First-principles data

CrPt₅As (P4/mmm)
functional: DFT (PBEsol)
D(E) averaged from about 0.4 eV below to about 0.4 eV above EF: 0.765 states/eV per atom
DOS spin polarization near EF: 67.95 %
maximum spin magnetic moment on a single atom: 2.941 μB

Ca₄GeTe₃S₂ (P1)
functional: TPSS
directional harmonic mean hole mass ⟨1/mh*⟩⁻¹: 0.648 m_0
excess enthalpy over a mechanical mixture of I4 Ca₄GeS₅ and I4 Ca₄GeTe₅: 54.53 meV atom⁻¹

pyrite-type PbO2 (Pa-3)
functional: DFT (PBEsol)
atomic volume: 12.9 Å^3/atom
experimental value: PbO2 (P42/mnm): volume = 13.88 Å³/atom (diffraction)

CdTe, Pd_Cd, sublattice concentration 1/16
functional: r2SCAN+rVV10
remark: doubtful
total magnetic moment per cell: 0.250 μB
maximum spin magnetic moment on a single atom: 0.083 μB